Computed values

* Ag3Ga (space group P-6m2): PET-OMAD-S (machine-learned potential) average volume per atom 16.5 Å³ per atom
* Pd (space group Cmcm): DFT-r2SCAN average volume per atom 15.0 Å³ per atom [measured: Pd (Fm-3m): volume = 14.71 Å³/atom (diffraction)]
* MnBa2TeO6 (space group Fm-3m), +1.5% biaxial strain in the (001) plane: DFT-r2SCAN (remark: not the ground state) average volume per atom 14.1 Å³ per atom [measured: unstrained MnBa2TeO6 (Fm-3m): volume = 13.84 Å³/atom (100 K, diffraction)]
* ZrTi3Ag2Cu2 (space group I4mm): DFT-PBEsol average volume per atom 15.9 Å³ per atom